Simulation summary

Ag2 S8 Ti1 Y2 Zr1 (C2/m) was studied in vdW-DF, where its m<sub>e</sub>* equals 0.39 m_e.

Within HSE06, the (001) surface of Ag2 Cu1 In4 (C2/m) (10.5 Å thick film) (remark: doubtful) is found to have a DOS within ~0.2 eV of E<sub>F</sub> of 0.358 states/eV per atom.

In2 Ta1 Ti5 (I4/mmm) was studied in SG4, where its cell volume per atom equals 17.8 A^3/atom.

Within SCAN0, Al1 Bi2 Ga1 O8 (Immm) (remark: doubtful: it includes the strain energy of another functional's geometry) is found to have a GaBiO<sub>4</sub>–AlBiO<sub>4</sub> mixing energy (Cmmm endmembers as reference) of 1.234 meV per atom.

Within AM05, the (10-10) surface of Ga1 Mg2 (R32) (6.2 Å thick film) is found to have a calculated E<sub>g</sub> of 0.00 eV.

Within WC, the (100) surface of Ag1 W5 (Cmmm) (9.1 Å thick film) is found to have a work function of 4.77 eV.

Within LDA, a (100) film of Ta4Rh5 (about 8 Å thick ({110} on the underlying cubic axes), with Ru for the outermost Rh) is found to have a work function of 4.24 eV.

The (10-10) surface of ZrPtSi (P63mc) (14.6 Å film) was studied in r2SCAN, where its γ<sub>surf</sub> equals 2.19 J/m2.

A neutral Nb vacancy (site 2 of 3) in Nb3Mo4 (R3m) (28-atom cell, Mo-rich) was studied in SevenNet-l3i5 (machine-learned potential), where its defect formation enthalpy ΔH<sub>f</sub> equals 2.35 eV.

Within LDA, the (101) surface of Hf5PtZn4 (P4/mmm) (12.9 Å film) (remark: doubtful: it includes the strain energy of another functional's geometry) is found to have a γ<sub>surf</sub> of 2.25 J/m2.

potassium niobium oxide (Amm2) was studied in PBEsol, where its cell volume per atom equals 12.8 A^3/atom. In experiments on it, the volume is 12.94 Å³/atom (diffraction).

A neutral vacancy on the Te sublattice (site 2 of 7) in Cd2 Hg3 Te7 Zn2 (Cm) (42-atom simulation cell, with respect to the elemental phases) was studied in r²SCAN+D3(BJ)+SOC (remark: doubtful: it includes the strain energy of another functional's geometry), where its defect formation enthalpy ΔH<sub>f</sub> equals 1.64 eV.

A neutral S vacancy (site 9 of 9) in Sn8Ge2S9Se (P1) (40-atom cell, from the pure elements) was studied in LDA (remark: doubtful: it includes the strain energy of another functional's geometry), where its defect formation enthalpy ΔH<sub>f</sub> equals 2.80 eV.

Within PBEsol, a Rh dopant on a Co site in Co1 Ir2 Mo1 (Cmcm) (on 1 of 8 sublattice sites) is found to have a DOS within ~0.4 eV of E<sub>F</sub> of 0.814 states/eV per atom.

Within HISS, the (110) surface of Co3 Fe5 Ni1 Pd1 (P4mm) (7.6 Å thick film) (remark: doubtful) is found to have a work function of 4.52 eV.

Pd1 Sn1 U1 (P6<sub>3</sub>/mmc) was studied in PBEsol+D3(BJ), where its DOS within ~0.2 eV of E<sub>F</sub> equals 1.400 states/eV per atom, its spin polarization ratio near the Fermi energy equals 52.15 % and its maximum local spin moment equals 2.168 Bohr magnetons. As measured, Pd1 Sn1 U1 (GaGeLi type, P63mc) has an ordered moment of 2 μB (for U, approximate value).